Calculated properties

compound, symmetry, system, method, remark, result, measured
PbCd2STe2, "Imm2, No. 44", +1.5% biaxial strain in the (001) plane, hybrid DFT (HSE06), -, cell volume per atom 35.6 Å^3/atom, -
LiAu4, "Immm, No. 71", -, MS0, -, DOS within ~0.2 eV of EF 0.280 states/eV per atom, -
Fe5Si, "C2/m, No. 12", spins ferromagnetic, optB86b-vdW, doubtful: it includes the strain energy of another functional's geometry, heat of formation -0.15 eV atom⁻¹, -
Ba2SnO2Te2, "P21/m, No. 11", -, SevenNet-0 (machine-learned potential), -, bulk modulus 14 GPa, -
Ba2ReNiO6, "Fm-3m, No. 225", -, hybrid DFT (HSE06), -, total magnetic moment per atom 0.30 μB per atom, saturation moment per atom = 0.1 μB
TaNbI6Br2, "C2, No. 5", "+1.5% uniaxial strain along [010], other dimensions held", DFT-LDA, doubtful, orientationally averaged effective hole mass (harmonic average) 0.865 m_e, -
Hf3C2Sb, P63/mmc, -1.5% biaxial strain in the (0001) plane, DFT (PBEsol), -, DOS within ~0.4 eV of EF 0.311 states/eV per atom; strain energy 7.871 meV atom⁻¹; average in-plane stress (tensile positive) -5.477 GPa, -
HgInSb, "C2/m, No. 12", on the lattice of HgBiSb, DFT (PBEsol), -, average nearest-neighbor distance ⟨dNN⟩ 3.018 Å; avg. NN distance at the In site (6 neighbors) 3.093 Å, -
CmS2, "P21/m, No. 11", +0.8% uniaxial strain along [001], DFT (PBEsol), -, total magnetic moment per atom 0.00 μB per atom, -
C4H6N4O3S2, "P-1, No. 2", -1.5% biaxial strain in the (100) plane, r²SCAN+D3(BJ), doubtful, orientationally averaged effective hole mass (harmonic average) 5.970 m_e, -
Tl2CdZnF6, "Fm-3m, No. 225", -, MN12-SX, -, computed smallest direct gap 5.117 eV, -
LiZrCoSi, "F-43m, No. 216", -, DFT (PBEsol), doubtful, average electron effective mass 2.55 m_e, -
La2GaAl2Sb, P-6m2, -, hybrid DFT (HSE06), -, DOS within ~0.2 eV of EF 0.179 states/eV per atom, -
YScN2, "C2/m, No. 12", -, SevenNet-l3i5+D3(BJ) (machine-learned potential), -, cell volume per atom 12.9 Å^3/atom, -
InGeTe3, "P-31m, No. 162", -0.5% biaxial strain in the (0001) plane, hybrid DFT (HSE06), -, computed smallest direct gap 1.127 eV, -
Sn2SSe3, "C2/m, No. 12", C2/m order with 39% unlike pairs, r²SCAN+D3(BJ), -, "E − E(Cm order, 50% unlike pairs) -1.009 meV atom⁻¹", -